Simulation summary

ZnAl2Se4 [R-3m], +1% biaxial strain in the (0001) plane / DD-r²SCANH / calculated smallest direct gap 2.568 eV; vs experimental value: ZnAl2Se4 (I-4): band gap = 3.52 eV (at 13 K, by optical spectroscopy, on a single crystal)
BaGa2Te4 [Cccm] / r²SCAN / calculated smallest direct gap 0.984 eV
TiGeO4 [I-4], +1.5% biaxial strain in the (001) plane / DD-RSH-CAM / calculated smallest direct gap 9.423 eV
CaO2 [I4/mmm] / HSE12 / calculated smallest direct gap 5.627 eV
C4H4Cl2HgN2 [C2/c] / DD-PBE0 / calculated smallest direct gap 4.846 eV
CaTiAs2O8 [C2/m], on the lattice of CaTiP2O8 / HSE / calculated smallest direct gap 3.997 eV
ordered Ga0.875Al0.125Te0.375Se0.625 [P3m1], -1.5% biaxial strain in the (0001) plane / TASK / calculated smallest direct gap 1.997 eV
ordered Ga0.5In0.5P0.5As0.5 [Pmm2], at 2 GPa / HSE / calculated smallest direct gap 1.298 eV
AlBN2 [P-4m2], -3% biaxial strain in the (110) plane / HSE06@PBE / calculated smallest direct gap 4.208 eV
C2N2Te3 [Pnma] / HSE06+D3(BJ) / calculated smallest direct gap 2.308 eV
Pb4SnS3Se2 [I4/mmm] / AM05 (remark: doubtful: the gap is so narrow that the bands may be crossed or inverted) / calculated smallest direct gap 0.041 eV
ordered Ge0.5Si0.5O2 [C222_1] / HSE06@PBE / calculated smallest direct gap 6.318 eV
Hg2GeSe4 [I-42m] / GW (G₀W₀@r²SCAN) / calculated smallest direct gap 1.452 eV / median energy of the optical transitions 4.691 eV; vs experimental value: Hg2GeSe4 (I-4): band gap = 1.17 eV (powder, UV-vis diffuse reflectance)
ordered Bi2S0.5Te2.5 [Cm], +1.5% shear strain between [010] and [001] / HSEsol / calculated smallest direct gap 0.809 eV
Be2CuScTe4 [I-42m] / HSE / calculated smallest direct gap 2.287 eV / shear modulus (Hill average) 19.60 GPa / Young's modulus (Hill average) 52.25 GPa / elastic constant C11 66.71 GPa / elastic constant C12 39.28 GPa / elastic constant C13 43.51 GPa
ordered Cd0.2Zn0.8Se0.6Te0.4 [Cm] / HSE / calculated smallest direct gap 1.649 eV